Computed values

compound, space group, system, theory, remark, result, experiment
Sr2Ru4Si2AsP, Amm2, -3% uniaxial strain along [010], r²SCAN, -, average volume per atom 18.2 Å^3/atom, -
Mo3NiRu2, P-6m2, -, HSEsol, -, average volume per atom 13.6 Å^3/atom, -
B3PAsSb, Cm, +1.6% uniaxial strain along [100], HLE17, -, computed E_g 1.20 eV, -
ZrSe2, R-3m, +1.5% biaxial strain in the (0001) plane, r²SCAN+D3(BJ), -, strain-induced change in total energy 4.691 meV atom⁻¹; mean biaxial stress (tension positive) 1.906 GPa, -
In3Ga2PAs4, Imm2, -, r²SCAN, -, a 4.150 angstrom; length of lattice vector b 4.159 angstrom; c lattice constant 29.62 angstrom; ρ 5.292 g cm⁻³; average nearest-neighbor distance ⟨d_NN⟩ 2.533 angstrom, -
AgAl6Cu, Fm-3m, -, PET-OMAD-S (machine-learned potential), -, bulk modulus B_0 96 GPa, -
CN3Ti4, I4/mmm, -, r²SCAN, -, average volume per atom 9.6 Å^3/atom, -
CaMgSn, P63mc, -, rMS-RPBEl, doubtful: it includes the strain energy of another functional's geometry, E_form -0.50 eV/atom, -
LuSb2Te2Y3, Cm, -, HISS, -, average volume per atom 29.0 Å^3/atom, -
1T-HfS2, P-3m1, -0.75% biaxial strain in the (0001) plane, r²SCAN+D3(BJ), -, strain-induced change in total energy 1.583 meV atom⁻¹; mean biaxial stress (tension positive) -1.403 GPa, -
MgVO3, Cmcm, +1.6% biaxial strain in the (100) plane, HSE06, -, frequency of the lowest Γ-point optical mode (negative values denote imaginary frequencies) 111.8 cm-1, -
YAlF6, Fm-3m, -, HSE06, -, electron band mass 0.62 m_0, -
CaN2Ta, R-3m, -, PET-OMat-S (machine-learned potential), -, E_form -1.30 eV/atom, "formation enthalpy = -643.7 kJ/mol, or -1.668 eV/atom (powder, high-temperature oxide melt drop solution calorimetry)"
Cu3Ta, Fm-3m, -, BEEF-vdW, -, E_form 0.16 eV/atom, -
N4NbTa2Ti, Pmm2, -, PBEsol, -, frequency of the lowest Γ-point optical mode (negative values denote imaginary frequencies) 177.0 cm-1; dimensionless electron–phonon coupling λ_el-ph 0.274; electron MFP at 300 K 6.394 nm, -
InIr2Zr, Pmmm, -, PBEsol, -, Poisson's ratio (Voigt–Reuss–Hill average) 0.324; aggregate compressional wave velocity V_P 4.674 km/s; transverse sound velocity v_t of the polycrystalline aggregate 2.384 km/s; Debye temperature from elastic constants 309.7 K, -
CaPdCuGa2, I-4m2, -, optB88-vdW, doubtful: it includes the strain energy of another functional's geometry, E_form -0.50 eV/atom, -
Ba2BrIO, C2/m, -, r²SCAN, -, computed lowest direct bandgap 3.933 eV, -
CdSTe4Zn4, I-4, -, Stillinger-Weber (force field), -, bulk modulus B_0 68 GPa, -
S2Te2TiW, P-6m2, "+2% uniaxial strain along [11-20], other dimensions held", r²SCAN+rVV10, -, average nearest-neighbor distance ⟨d_NN⟩ 2.595 angstrom; shortest Te nearest-neighbour distance 2.709 angstrom; maximum distance from Te to its first-shell neighbors 2.720 angstrom, -
PdSe2, P21/c, -, PBEsol+DMFT, -, largest long-lived d-shell local moment in the paramagnetic state 0.034 Bohr magnetons; max. instantaneous d moment 0.850 Bohr magnetons; quasiparticle mass renormalisation 1.051, -
AgCo2CuO4, P-6m2, -, AM05+SOC, doubtful: the gap is so narrow that the bands may be inverted, electron band mass 0.57 m_0, -
NbNi2Si2, I4/mmm, -, PET-OMat-S (machine-learned potential), -, E_form -0.59 eV/atom, -
MoTa2, P4/mmm, -, optB88-vdW, -, computed E_g 0.00 eV, -